First-principles data

Crystal & Space group & System & experimental value & Functional & Remark & Result \\
\hline
AlB2-type niobium diboride & - & (11-20) biaxial strain, ε = +2% & unstrained NbB2 (P6/mmm): electron–phonon coupling constant = 0.36 (polycrystal, by McMillan's formula, McMillan formula from calorimetric Tc and Debye temperature) & PBEsol & - & lowest optical phonon at the zone centre (negative if imaginary) 386.7 cm⁻¹; electron-phonon coupling constant λ 0.753; electrons' mean free path at 300 K 6.407 nm \\
trigonal AgCuAl₂ & P3m1 & - & - & EAM (force field) & doubtful: it relaxed to a cell whose proportions differ from the given one's by over 8% & bulk modulus 101 GPa \\
B1 cesium fluoride & - & - & - & HSE06@PBE & - & calculated smallest direct gap 7.712 eV \\
tetragonal KLiSe & P4/nmm & (110) biaxial strain, ε = +0.75% & - & PBEsol & - & energy relative to the unstrained cell 0.270 meV/atom; mean in-plane stress, positive in tension 0.423 GPa \\
hexagonal beryllium & P6₃/mmc & (10-10) biaxial strain, ε = -1.5% & unstrained Be (P63/mmc): electron–phonon coupling constant = 0.24 (empirical value) & PBEsol & - & electron-phonon coupling constant λ 0.172; electrons' mean free path at 300 K 62.72 nm \\
Ag & Fm-3m & - & resistivity = 1.6 μΩ cm (bulk) & r2SCAN & - & resistivity at 300 K 1.8 μΩ cm \\
trigonal NbAl & P-3m1 & - & - & PBEsol & - & density of states within about 0.2 eV of the Fermi level 0.704 states/eV per atom; mean Fermi velocity 4.024 10⁵ m/s \\
rock salt scandium nitride & Fm-3m & - & volume = 11.39 Å³/atom (diffraction) & r2SCAN & - & volume 11.4 Å³ per atom \\